When GeO2 (rutile, P42/mnm) is measured, the band gap is 4.6 eV (single crystal, spectroscopic ellipsometry). Within DFT (PBEsol), GeO₂ (space group No. 194) is found to have a calculated bandgap of 2.8 eV.
Within DFT (PBEsol), Mo5S4Se6 (space group P-3m1) is found to have a calculated bandgap of 0.0 eV.
Within DFT-LDA, calcite-type ZnCO₃ (ε_biax = +1.5% in the (0001) plane) is found to have a calculated bandgap of 3.6 eV.
TaNbAsP (space group Imm2) (-1.5% biaxial strain in the (001) plane) was studied in r2SCAN meta-GGA, where its calculated bandgap equals 0.0 eV.
GeSiO4 (space group C2) (at 6 GPa) was studied in HSE06@PBE, where its calculated bandgap equals 6.2 eV.
Within r2SCAN+rVV10, Pb₂InTaO₆ (space group No. 123) is found to have a calculated bandgap of 1.9 eV.
Within LDA (VWN), TiNb (space group Pm-3m) is found to have a calculated bandgap of 0.0 eV.
TiC (space group No. 194) (ε_biax = -2% in the (101̄0) plane) was studied in DFT (PBE), where its calculated bandgap equals 0.0 eV.
Within PBE0, CdHgSe2 (space group P-4m2) (-3% biaxial strain in the (001) plane) is found to have a calculated bandgap of 0.9 eV.
Li₃Zn (space group No. 225) was studied in PW91, where its calculated bandgap equals 0.0 eV.
ordered Sc₀.₅In₀.₅N (space group No. 156) (ε_biax = -0.75% in the (0001) plane) was studied in GW (G0W0@PBE), where its calculated bandgap equals 2.2 eV.
Na2TaNbO6 (space group R3) was studied in mBJ, where its calculated bandgap equals 3.6 eV.